LAK run on α-Ta2C (P-3m1), +2% biaxial strain in the (0001) plane finished: calculated band gap = 0.00 eV [expt.: unstrained Ta2C (P-3m1): band gap 0 eV (a metal, no gap)]
r²SCAN+rVV10 run on AlAg (P-3m1) finished: density of states within about 0.2 eV of the Fermi level = 0.255 states/eV per atom
PET-OMat-S (machine-learned potential) run on ordered In0.5Ga0.5AlO3 (Cm) (remark: doubtful: it relaxed to a cell whose proportions differ from the given one's by over 8%) finished: volume = 11.0 Å³ per atom
PBEsol run on SnGe2Si3N8 (C2/m) finished: lowest optical phonon at the zone centre (negative if imaginary) = 118.3 cm⁻¹
revTPSS run on RbMgLaMoO6 (F-43m) finished: calculated smallest direct gap = 2.052 eV
MACE-MPA-0 (machine-learned potential) run on ordered Ge0.25Si0.75O2 (Cmmm) finished: volume = 8.5 Å³ per atom
optB88-vdW run on Tl2SbBi (P4/mmm), ε_[001] = -1%, uniaxial finished: density of states within about 0.2 eV of the Fermi level = 0.485 states/eV per atom, mean Fermi velocity = 6.427 10⁵ m/s
r2SCAN run on InPdY (F-43m) finished: density of states within about 0.2 eV of the Fermi level = 1.385 states/eV per atom, mean Fermi velocity = 2.798 10⁵ m/s
r2SCAN run on AgHg2GaS4 (Pmn21) finished: formation energy = -0.41 eV per atom
PBEsol run on Tl2Cd2CuO6 (I4/mmm) (remark: doubtful: it includes the strain energy of another functional's geometry) finished: formation energy = -0.65 eV per atom
r2SCAN run on AlGaNAs (Pmm2), ε_[100] = +1.5%, uniaxial finished: volume = 16.1 Å³ per atom
PBE run on Ga2SiO5 (Pnnm) finished: longest distance from O to its first shell of neighbours = 1.910 Å
PBE run on CoNaF4 (Cmmm) finished: net magnetic moment = 0.67 μB per atom
PBE run on WSiC2 (P63mc), +3% (0001) biaxial strain finished: lowest optical phonon at the zone centre (negative if imaginary) = 53.80 cm⁻¹
PBEsol run on Ti4CN3 (Pm-3m) (remark: doubtful: it includes the strain energy of another functional's geometry) finished: formation energy = -1.73 eV per atom
rSCAN run on δ-tantalum nitride (Fm-3m) finished: density of states within about 0.2 eV of the Fermi level = 0.401 states/eV per atom
PET-OMat-S (machine-learned potential) run on MoHfN2 (P-3m1), +3% (0001) biaxial strain finished: volume = 11.5 Å³ per atom
LDA run on antimony oxysulfide, 2D sheet, uniaxial ΔL/L0 = +2.4% along the in-plane direction orthogonal to a shortest lattice vector finished: ionization potential = 5.61 eV
PBEsol run on La4As3 (I-43d), in the unit cell of La4Sb3 finished: mean distance to the nearest neighbour = 3.104 Å, mean distance from the As site to its 8 nearest neighbours = 3.323 Å
r2SCAN run on AlGa2N3 (Immm) finished: density = 6.386 g/cm³, mean distance to the nearest neighbour = 2.064 Å, lattice constant a = 2.945 Å, lattice constant b = 4.164 Å, lattice constant c = 8.841 Å, mean distance from the Ga site to its 6 nearest neighbours = 2.096 Å
LDA run on TaTiCN (R3m), in the unit cell of TiWCN finished: density of states within about 0.2 eV of the Fermi level = 0.302 states/eV per atom, mean Fermi velocity = 7.295 10⁵ m/s
PBE run on K6Si2O7 (P21/c), +3% (100) biaxial strain finished: volume = 18.4 Å³ per atom [expt.: unstrained K6Si2O7 (P21/c): volume 17.05 Å³/atom (diffraction)]
PET-OMat-S (machine-learned potential) run on IrCoSi2 (P21) finished: formation energy = -0.57 eV per atom
SevenNet-0 (machine-learned potential) run on Ru2Pb3O7 (I4/mmm) finished: formation energy = -0.97 eV per atom